Calculated properties

- wurtzite HgTe (P63mc): r²SCAN mean atomic volume 35.5 A^3/atom [experimental value: HgTe (F-43m): volume = 33.70 Å³/atom (diffraction)]